DFT (r2SCAN) gives CrFeCoAl (F-43m, No. 216) a Cr atomic magnetic moment μ(Cr) of 2.26 μ_B, a Fe atomic magnetic moment μ(Fe) of -1.71 μ_B, a Co atomic magnetic moment μ(Co) of 1.39 μ_B and an Al atomic magnetic moment μ(Al) of -0.03 μ_B. DFT (r2SCAN) predicts that Pd2CuP (Pnma) has a width of the photon-energy range with hyperbolic dispersion of 0.00 eV and a mean interband ε″ (800–2500 nm) of 35. r²SCAN shifted to the HSE06 gap predicts that Rb2PbSnO4 (Pmn2_1, No. 31) has a refractive index at 589 nm for light polarized along a of 2.03, a refractive index for 589 nm light polarised parallel to the b-axis of 1.89 and a refractive index n_c at 589 nm of 1.90. DFT (r2SCAN) predicts that YHfAu6 (Pmm2, No. 25) has a real part ε_1 of the complex permittivity for 633 nm light of -0.15 and an imaginary part of the dielectric constant at a wavelength of 633 nm of 14. DFT (r2SCAN) gives ErPt3Al5 (Pnma, No. 62) an enthalpy of formation of -1.10 eV/atom. DFT (r2SCAN) predicts that Ti3CBi (Cmcm, No. 63) has a Ti 3d PDOS per atom integrated over occupied states of 2.9, a barycentre of the filled part of the Ti 3d band referenced to the Fermi energy of -2.02 eV, a C 2p PDOS per atom integrated over occupied states of 3.4, a barycentre of the filled part of the C 2p band referenced to the Fermi energy of -3.69 eV, a Bi 6s PDOS per atom integrated over occupied states of 1.7 and a barycentre of the filled part of the Bi 6s band referenced to the Fermi energy of -12.03 eV. DFT (r2SCAN) gives ScMg14Ag (P4/mmm) a partial DOS of Sc 3d states at E_F per eV and Sc atom of 1.35 and a partial DOS of Ag 4d states at E_F per eV and Ag atom of 0.023. DFT (r2SCAN) gives Y6GeS5 (C2/m, No. 12) a bulk modulus B_0 of 91 GPa. As measured, Cs3Pb2P7O21 (P-1) has a volume of 16.29 Å³/atom (diffraction). DFT (r2SCAN) gives Cs3Pb2P7O21 (P-1, No. 2) an average volume per atom of 16.4 Å³ per atom. r²SCAN+rVV10 gives Ba3Rh4Sb4 (Immm, No. 71) a ħω_p of 2.69 eV, a √⟨v_F²⟩ of 3.35 ×10⁵ m/s, an interconnect figure of merit ρλ of 24.8 ×10⁻¹⁶ Ω m², a minimum plasma frequency of 1.30 eV, a largest principal plasma frequency of 3.50 eV and a resistivity × MFP along the best axis of 15.2 ×10⁻¹⁶ Ω m². r²SCAN+rVV10 shifted to the HSE06 gap gives Rb2TmYTe4 (P2/m, No. 10) (remark: 4f levels left out) a calculated excess of the optical onset over the energy gap of 0.96 eV, a photon energy hν at the 10 per micron onset of direct absorption of 3.00 eV, a linear absorption coefficient (direct transitions, 589 nm) of 0.0087 per μm and a η_max of an ideal 0.5 μm thick solar cell (direct transitions only) of 4.1 %. DFT (r2SCAN) predicts that RbAgBe2F6 (C2/c, No. 15) has an EFG V_zz (Be) of -0.39 ×10²¹ V/m², an EFG asymmetry (Be) of 0.63, a magnitude of the Be quadrupole coupling constant of 0.493 MHz and a maximum beryllium nuclear quadrupole resonance (NQR) frequency of 0.262 MHz. r²SCAN+rVV10 predicts that DyCdInCl6 (P-31c, No. 163) has an EFG V_zz (Cl) of -5.51 ×10²¹ V/m², an EFG asymmetry (Cl) of 0.65, a magnitude of the Cl quadrupole coupling constant of 10.9 MHz and a maximum chlorine nuclear quadrupole resonance (NQR) frequency of 5.82 MHz. r²SCAN+rVV10 gives CdC10N2H8Br2 (Cmmm, No. 65) a crystal density of 2.53 g/cc. r²SCAN+U+rVV10 gives KBa2CrCl8 (P-1) a hole effective mass along a direction 3° from [011] of 10 mₑ, a hole effective mass along a direction 24° from [11−1] of 19 mₑ and a hole mass 26° off the bc-plane normal of 35 mₑ. r²SCAN+U gives Ce4CBr4Cl (C2/m, No. 12) an average volume per atom of 29.0 Å³ per atom. DFT (r2SCAN) predicts that Li8N2Te (I4_1md, No. 109) has a ⟨V_Bader⟩(Li) of 3.4 Å3, a ⟨V_Bader⟩(N) of 25.6 Å3 and a ⟨V_Bader⟩(Te) of 52.3 Å3. r²SCAN+U+rVV10 predicts that KCdVCl6 (Cc, No. 9) has a hole mass along the b-axis of 8.4 mₑ and a hole mass 2° off the bc-plane normal of 24 mₑ. DFT (r2SCAN) gives Hf2CrNi (P4/mmm, No. 123) an unscreened intraband plasma energy of 4.56 eV, a first (lowest) plasmon energy of 18.31 eV, an absorptance averaged over the solar spectrum in the opaque limit of 43 %, a visible light transmission (VLT) through a 10 nm film of 28 %, a width of the photon-energy range with hyperbolic dispersion of 0.00 eV and a mean interband ε″ (800–2500 nm) of 34. r²SCAN+rVV10 gives C7H7N5S (C2/c, No. 15) an EFG V_zz (S) of 22.1 ×10²¹ V/m², an EFG asymmetry (S) of 0.48, a magnitude of the S quadrupole coupling constant of 37.1 MHz and a maximum sulfur nuclear quadrupole resonance (NQR) frequency of 19.2 MHz. r²SCAN+rVV10 gives Cs2LiGdAt6 (Fm-3m, No. 225) a net magnetization of 0.00 μB/atom. DFT (r2SCAN) gives BaSr3Sn4O12 (Pm, No. 6) a ⟨V_Bader⟩(Ba) of 21.0 Å3, a ⟨V_Bader⟩(Sr) of 16.3 Å3, a ⟨V_Bader⟩(Sn) of 9.5 Å3 and a ⟨V_Bader⟩(O) of 13.5 Å3. DFT (r2SCAN) predicts that Sr2Ru2GeN (Immm, No. 71) has an EFG V_zz (N) of -4.39 ×10²¹ V/m², an EFG asymmetry (N) of 0.29, a magnitude of the N quadrupole coupling constant of 2.17 MHz and a maximum nitrogen nuclear quadrupole resonance (NQR) frequency of 1.79 MHz. DFT (r2SCAN) gives BaMo2TeO9 (P2_1, No. 4) an energy separation between the two highest valence bands of 0.03 eV.